First-principles data

rigid-ion Morse (force field) gives Ca5ZnO6 [P-6m2] (+1.5% biaxial strain in the (0001) plane) a volume of 16.4 Å³ per atom.
PET-OMAD-S (machine-learned potential) predicts that In [I4/mmm] (at 1 GPa) (remark: doubtful: it relaxed to a cell whose proportions differ from the given one's by over 8%) has a volume of 25.0 Å³ per atom. When In (I4/mmm) at ambient pressure is measured, the volume is 26.02 Å³/atom (diffraction).
PBE+D3 gives ordered AlAs0.5Sb0.5 [R3m, no. 160] (-0.75% (0001) biaxial strain) a volume of 26.2 Å³ per atom.
PET-OMat-S (machine-learned potential) gives MgCoO2 [R-3m] a volume of 9.7 Å³ per atom.